Computed values

Crystal	Symmetry	System	measured	Theory	Remark	Result
CdZn<sub>3</sub>Se<sub>4</sub>	Pmm2	-	CdZn3Se4 (alloy, F-43m): band gap 2.46 eV (film, 15 K, photoluminescence)	HSE06 hybrid DFT	-	calculated E<sub>gap</sub> 2.1 eV
N<sub>2</sub>H<sub>8</sub>AtCl	F-43m	at 1.5 GPa	-	r2SCAN+D3(BJ)	-	static ε<sub>r</sub> 8
NbCdGa<sub>2</sub>	P4/mmm	on the lattice of HfCdGa2	-	HSE06 hybrid DFT	without LO-TO splitting	highest phonon wavenumber at q = 0 (without LO–TO splitting) 184 cm-1
AgCu<sub>5</sub>	P4/mmm	at 5 GPa	-	EAM (force field)	-	volume per atom 12 A^3/atom
CaGaAlS<sub>4</sub>	P4/nbm	on the lattice of SrGaAlS4	-	HSE06 hybrid DFT	-	lowest optical-branch frequency at the BZ center (negative for an imaginary mode) 52.72 cm-1
LaFeO3	Imma	-	LaFeO3 (orthorhombic perovskite, Pnma): ordered moment 4.6 μB (for Fe)	DFT (PBEsol)	-	electronic DOS in a window of about ±0.2 eV centered on the Fermi energy 0.549 states/eV per atom; spin polarization near the Fermi level -61.45 %; maximum atom-resolved spin moment 2.496 Bohr magnetons
BaSrInRh<sub>3</sub>O<sub>8</sub>	R3m	-	-	mBEEF	-	formation energy per atom -1.7 eV atom⁻¹
Sr<sub>4</sub>PtPd	C2/m	on the lattice of Ba4PtPd	-	r2SCAN meta-GGA	-	electronic DOS in a window of about ±0.2 eV centered on the Fermi energy 0.428 states/eV per atom
NaLiNb<sub>2</sub>O<sub>4</sub>	P-6m2	2 + 2 superlattice	-	PET-MAD-S 1.6 (machine-learned potential)	-	direction-averaged lattice contribution to the thermal conductivity at 300 K 14.44 W m-1 K-1; lattice thermal conductivity κ<sub>⊥</sub> (normal to c) at 300 K 19.67 W m-1 K-1; c-axis lattice thermal conductivity at 300 K 3.992 W m-1 K-1; directionally averaged lattice thermal conductivity at 300 K without isotope scattering 14.51 W m-1 K-1
Rh<sub>2</sub>Ni<sub>2</sub>Mg<sub>3</sub>In	Fmmm	-	-	HSE06 hybrid DFT	-	volume per atom 15 A^3/atom
NiB<sub>2</sub>	Pmmn	-	-	HSE06 hybrid DFT	-	volume per atom 8 A^3/atom
Li3Cl2At	Imm2	+1.2% biaxial strain in the (001) plane	-	HISS	-	calculated E<sub>gap</sub> 4.6 eV
ZrTa<sub>2</sub>TiB<sub>4</sub>	Pmm2	-	-	PET-MAD-S 1.6 (machine-learned potential)	-	lowest optical-branch frequency at the BZ center (negative for an imaginary mode) 118.3 cm-1
CdHgZn<sub>2</sub>Se<sub>4</sub>	P3m1	-	-	r2SCAN meta-GGA	-	volume per atom 26 A^3/atom
Ga<sub>5</sub>PAs<sub>4</sub>	I-4m2	-	GaP0.2As0.8 (alloy, F-43m): band gap 1.65 eV (300 K, direct, electroreflectance)	mTASK	-	calculated E<sub>gap</sub> 1.8 eV
HgSiS	Pmn21	-	-	HSE06 hybrid DFT	doubtful: it relaxed to a cell whose proportions differ from the given one's by over 8%	formation energy per atom 0.0 eV atom⁻¹
Sc<sub>2</sub>AsTe	R-3m	-	-	TM	-	formation energy per atom -1.4 eV atom⁻¹
NbW<sub>7</sub>	P4/mmm	-	-	r2SCAN meta-GGA	-	intrinsic resistivity at 300 K 6 uOhm cm
La4NiPt3Si4	C2	at 1 GPa	-	DFT (PBEsol)	-	electronic DOS in a window of about ±0.4 eV centered on the Fermi energy 0.702 states/eV per atom
InCu4Sn	F-43m	-	-	PET-OMat-S (machine-learned potential)	-	formation energy per atom 0.0 eV atom⁻¹
V<sub>5</sub>Pt	Cmmm	-	-	optB88-vdW	doubtful: it includes the strain energy of another functional's geometry	formation energy per atom -0.3 eV atom⁻¹
SbGaO<sub>2</sub>S	P4mm	-	-	DFT-LDA	-	hole conductivity effective mass (directional harmonic mean) 0.553 m₀; polycrystalline shear modulus in the Voigt-Reuss-Hill approximation 33.83 GPa; E<sub>VRH</sub> 92.40 GPa; c<sub>11</sub> 200.8 GPa; c<sub>12</sub> 134.9 GPa
In<sub>5</sub>N<sub>2</sub>P<sub>2</sub>As	R3m	-	-	PET-OMat-S (machine-learned potential)	-	c<sub>44</sub> 25.47 GPa; Poisson's ratio (Voigt–Reuss–Hill average) 0.310; Vickers hardness H<sub>V</sub> from an empirical formula 4.474 GPa; polycrystalline longitudinal sound velocity 4.451 km/s; shear sound speed (polycrystalline) 2.337 km/s; Debye temperature Θ<sub>D</sub> from the average sound velocity 275.2 K
MgTlInCl4	Cm	-	-	r2SCAN+SOC	-	average electron effective mass 0.78 m₀
CsLuGaF<sub>7</sub>	Amm2	-	-	DFT (PBEsol)	without LO-TO splitting	highest phonon wavenumber at q = 0 (without LO–TO splitting) 545 cm-1
Ir<sub>4</sub>P<sub>4</sub>Te<sub>3</sub>S	R3	+3% biaxial strain in the (0001) plane	-	r2SCAN meta-GGA	-	volume per atom 19 A^3/atom
TiAu3	I4/mmm	-	-	HSE06 hybrid DFT	-	formation energy per atom -0.3 eV atom⁻¹
Ni<sub>2</sub>CrS<sub>4</sub>	I-42m	-	-	r2SCAN+rVV10	-	calculated density 3.885 g/cm3; mean nearest-neighbour distance 2.135 Å; length of lattice vector a 5.153 Å; lattice parameter c 9.582 Å; average nearest-neighbor distance around Ni (CN = 4) 2.182 Å
BaGa<sub>2</sub>	I4<sub>1</sub>/amd	-	-	SCAN	-	electronic DOS in a window of about ±0.2 eV centered on the Fermi energy 1.059 states/eV per atom
ZnLuNO	Pmma	-	-	DD-RSH-CAM	-	calculated E<sub>gap</sub> 2.8 eV
IrSnTe	P2<sub>1</sub>/c	-	-	HISS+SOC	-	calculated minimum direct band gap 1.070 eV
Mg<sub>2</sub>Sc<sub>2</sub>Cu	I4/mmm	-	-	DFT (PBEsol)	-	volume per atom 20 A^3/atom